Simulation summary

Within DFT-r2SCAN, rhombohedral ordered In<sub>0.125</sub>Ga<sub>0.375</sub>Al<sub>0.5</sub>P [R3m] is found to have a volume of 21 Å³ per atom.

Within DFT-PBEsol, orthorhombic Sn<sub>2</sub>Pb<sub>3</sub>Si<sub>3</sub> [Cmm2] (ε<sub>biax</sub> = +0.5% in the (001) plane) (remark: without LO-TO splitting) is found to have a top optical phonon of 367 cm⁻¹.

NiPbO3 [R3c] was studied in DFT-PBEsol (remark: doubtful: the cells may be in different spin or electronic states, so their differences needn't come from the stated change), where its lowest optical phonon at the zone centre (negative if imaginary) equals 74.35 cm⁻¹.

Within DFT-PBEsol, trigonal In<sub>5</sub>GaSb<sub>6</sub> [P31m] is found to have a volume of 34 Å³ per atom.

Within DFT-PBEsol, tetragonal SnGe<sub>2</sub> [I4<sub>1</sub>/amd] is found to have an energy of formation of 0.0 eV per atom.

Within r2SCAN+D3(BJ), monoclinic NbOCl<sub>2</sub>Br [C2/m] (remark: without LO-TO splitting) is found to have a top optical phonon of 410 cm⁻¹.

tetragonal In<sub>3</sub>GaAl<sub>2</sub>P<sub>6</sub> [P-4m2] was studied in DFT-PBEsol (remark: without LO-TO splitting), where its top optical phonon equals 436 cm⁻¹.

monoclinic Sr<sub>2</sub>Zn<sub>2</sub>In<sub>2</sub>GaPb<sub>3</sub> [C2] was studied in DFT-PBEsol, where its lowest optical phonon at the zone centre (negative if imaginary) equals 19.80 cm⁻¹.

trigonal Cd<sub>3</sub>Mg<sub>3</sub>S<sub>2</sub>Se<sub>4</sub> [P3m1] was studied in vdW-DF3-opt1, where its mean electron mass equals 0.15 electron masses.

Within DFT-PBEsol, rhombohedral Zn<sub>3</sub>InAlSeS<sub>5</sub> [R3] is found to have an elastic constant C33 of 112.7 GPa, an elastic constant C44 of 23.94 GPa, a highest zone-centre vibration of the computed cell of 432.1 cm⁻¹, an energy of mixing from Zn3InAlSe6 and Zn3InAlS6 in the R3 structure of 1.600 meV/atom, a Poisson's ratio (Hill average) of 0.279 and a longitudinal speed of sound in a polycrystal of 4.520 km/s.

cubic CdS [F-43m] (+3% [110]/[001] shear strain) was studied in DFT-r2SCAN (remark: without LO-TO splitting), where its top optical phonon equals 230 cm⁻¹. Experimentally, CdS (F-43m) has a highest zone-centre phonon of 246 cm⁻¹ (film, 4.1 nm, 100 K, in situ resonant Raman).

Within rVV10, monoclinic SbTeCl [C2/m] is found to have a lowest optical phonon at the zone centre (negative if imaginary) of 40.33 cm⁻¹.

Within DFT-HSE06, tetragonal Sr<sub>2</sub>CuZnO<sub>4</sub> [P4/mmm] is found to have a density of states within about 0.2 eV of the Fermi level of 0.068 states/eV per atom.

monoclinic WF<sub>3</sub> [C2/m] (ε<sub>biax</sub> = +1.6% in the (001) plane) was studied in HISS, where its calculated smallest direct gap equals 1.313 eV.

Within DFT-HSE06, orthorhombic CaLaNi<sub>2</sub>Si<sub>4</sub> [Amm2] (ε<sub>biax</sub> = +2% in the (100) plane) is found to have a volume of 18 Å³ per atom.

Within DFT-PBEsol, orthorhombic Ti<sub>6</sub>Nb<sub>2</sub>VZn<sub>3</sub> [Cmmm] (+2.4% biaxial (001) strain at constant perpendicular cell length) is found to have a lowest optical phonon at the zone centre (negative if imaginary) of 52.83 cm⁻¹.

Within PET-OMat-S (machine-learned potential), tetragonal YZrGe [P4/nmm] is found to have a volume of 23 Å³ per atom.

tetragonal ordered Sn<sub>0.6</sub>Si<sub>0.4</sub> [I4<sub>1</sub>/amd] was studied in DFT-HSE06, where its energy of formation equals 0.2 eV per atom.

monoclinic VZn<sub>5</sub> [P2/m] (in the unit cell of ZrZn<sub>5</sub>) was studied in DFT-r2SCAN (remark: without LO-TO splitting), where its top optical phonon equals 209 cm⁻¹.

Within RS-DDH, monoclinic NiNb<sub>2</sub>O<sub>6</sub> [C2/m] is found to have a net moment of 0.2 μB per atom.

Within vdW-DF, orthorhombic CdMg<sub>2</sub>SeTe<sub>2</sub> [C222] is found to have an energy of formation of -0.8 eV per atom.

Within PBEsol+DMFT, trigonal Mo<sub>3</sub>ZrSe<sub>8</sub> [P-3m1] (in the unit cell of Hf<sub>3</sub>ZrSe<sub>8</sub>) is found to have a largest lasting moment of a d shell in the paramagnet of 1.190 μB, a largest instantaneous moment of a d shell of 2.179 μB and a mass enhancement of the quasiparticles of 2.164.

Zr3N2 [R-3c] was studied in DFT-PBEsol, where its resistivity from phonons at 300 K (in the basal plane) equals 44.59 μΩ cm, its resistivity from phonons at 300 K (along c) equals 24.42 μΩ cm, its electron-phonon coupling constant λ equals 0.306 and its electrons' mean free path at 300 K equals 6.202 nm.

Within DFT-PBEsol, rutile HfO<sub>2</sub> is found to have a volume of 12 Å³ per atom. Experiment gives HfO2 (P21/c) a volume of 11.53 Å³/atom (diffraction).

Within DFT-r2SCAN, tetragonal Cu<sub>2</sub>ZnPbSe<sub>4</sub> [I-42m] is found to have a lowest optical phonon at the zone centre (negative if imaginary) of 55.90 cm⁻¹.

rhombohedral Sc<sub>5</sub>InYN<sub>7</sub> [R3m] was studied in PET-OMat-S+D3(BJ) (machine-learned potential), where its shear modulus (Hill average) equals 133.0 GPa, its Young's modulus (Hill average) equals 324.4 GPa, its elastic constant C11 equals 382.1 GPa, its elastic constant C12 equals 103.0 GPa, its elastic constant C13 equals 96.51 GPa and its elastic constant C33 equals 376.9 GPa.

rhombohedral B<sub>2</sub>PSb [R3m] (+4.5% biaxial (0001) strain at constant perpendicular cell length) was studied in DFT (LDA), where its calculated smallest direct gap equals 0.878 eV.

Within PET-MAD-S 1.6 (machine-learned potential), rock-salt GaN (uniaxial strain ∥ [001]: -1%) is found to have a volume of 9 Å³ per atom. In the lab, unstrained GaN (P63mc) shows a volume of 11.52 Å³/atom (diffraction).

Within DFT-HSE06, Nb5W [Cmmm] is found to have an energy of formation of 0.0 eV per atom.

Within B3LYP+SOC, tetragonal ordered Mg<sub>0.5</sub>Hg<sub>0.5</sub>Te [P-4m2] (ε<sub>biax</sub> = -0.5% in the (001) plane) is found to have a lowest optical phonon at the zone centre (negative if imaginary) of 36.33 cm⁻¹.

Within DFT-PBEsol, Fr2KAsH2F4 [I4/mmm] is found to have a lowest optical phonon at the zone centre (negative if imaginary) of -50.68 cm⁻¹, a mean electronic relative permittivity of 3.420, a long-wavelength refractive index (mean over directions) of 1.849 and a birefringence (extraordinary less ordinary index) of 0.280.

hexagonal SrSn<sub>3</sub>O<sub>4</sub> [P-62c] (in the unit cell of BaSn<sub>3</sub>O<sub>4</sub>) was studied in DD-r2SCANH+SOC, where its calculated band gap equals 3.3 eV.